Computed values

tetragonal TlMnAs (space group P4/nmm), double counting: fixed, kelvin: 600
functional: PBEsol+DMFT at 600 K with a fixed double counting
magnetic-ion contribution to the states at the poorer edge of the DMFT gap (0 if there is no gap or a wide band sets it): 0.0 %

orthorhombic GaNiNb (space group Cmcm)
functional: DFT (PBE)
magnetic moment: 0.00 μ_B/atom

orthorhombic MgCu2Ba2S4 (space group Fddd)
functional: r2SCAN+rVV10
magnetic moment: 0.00 μ_B/atom

tetragonal SnMn2BaSb (space group P4/nmm)
functional: r2SCAN meta-GGA
calculated energy band gap: 0.00 eV

K2PtH6 (space group Fm-3m)
functional: r2SCAN meta-GGA
ΔEf: -0.48 eV atom⁻¹

tetragonal CrCsAs (space group P4/nmm)
functional: r2SCAN+rVV10
ΔEf: -0.43 eV atom⁻¹

rhombohedral sodium antimonate (space group R-3c), compare: structure
functional: DFT-LDA
LDA equilibrium volume: 11.20 Å^3/atom
LDA formation energy: -1.830 eV atom⁻¹
measured: NaSbO3 (R-3): volume 12.92 Å³/atom (diffraction)

cubic MoNaK2F6 (space group Fm-3m)
functional: DFT (PBE)
mean atomic volume: 16.2 Å^3/atom
measured: volume 15.36 Å³/atom (diffraction)